gallium aluminum nitride GaAlN2 (Pmmn) / MN12-SX / calculated smallest direct gap 4.226 eV
GaAl3As3Sb (Cm) / mTASK / calculated smallest direct gap 2.097 eV
magnesium cadmium mercury telluride MgCd2Hg2Te5 (I-4m2) / hybrid DFT (HSE06) / calculated smallest direct gap 1.011 eV
copper silver indium sulfide CuAgIn2S4 (I-4) / revPBE0 / calculated smallest direct gap 2.051 eV
NaMgSbO4 (I-4), at 20 GPa / optB86b-vdW / calculated smallest direct gap 1.537 eV
ScGa2AlN4 (Pmm2), +3% uniaxial strain along [100], other dimensions held / hybrid DFT (HSE06) / calculated smallest direct gap 3.852 eV
magnesium cadmium telluride MgCd4Te5 (R3m), ε = +2.25% along [1-100], all other strain components zero / HSEsol+SOC / calculated smallest direct gap 1.212 eV
Rb2H2Se (C2/c), cell parameters taken from Rb2H2Te / hybrid DFT (HSE06) / calculated smallest direct gap 3.513 eV
scandium gallium nitride Sc3GaN4 (I4/mmm) / MS0 / calculated smallest direct gap 1.129 eV
lithium platinum oxide Li2PtO3 (C2/m), under uniaxial strain of +0.75% in the [100] direction / LAK / calculated smallest direct gap 2.554 eV; vs experimental value: unstrained Li2PtO3 (C2/m): band gap 2.3 eV (UV-visible reflectance)
barium calcium arsenide BaCa2As2 (P-3m1) / hybrid DFT (HSE06) / calculated smallest direct gap 2.256 eV
GaPSe4 (P-42c), at 1.5 GPa / HSEsol+SOC / calculated smallest direct gap 2.232 eV
barium strontium silver phosphide BaSrAg2P2 (P-3m1), (0001) plane strained biaxially by -1.2% / hybrid DFT (HSE06) / calculated smallest direct gap 1.067 eV / energy relative to the unstrained cell 3.433 meV/atom / mean in-plane stress, positive in tension -1.893 GPa
magnesium cadmium sulfide Mg2Cd3S5 (Imm2), (100) plane strained biaxially by -1% / HISS / calculated smallest direct gap 3.315 eV
CO2 (Ibam) / hybrid DFT (HSE06) / calculated smallest direct gap 8.547 eV
Al2TeSe4 (I4/m) / DFT (PBEsol) / calculated smallest direct gap 1.771 eV